Benchmark for C20H16N2O2 (P-1)

Volume. Experiment gives 9.71 Å³/atom (100 K, diffraction). Calculations give 9.26 Å³/atom with r²SCAN+rVV10.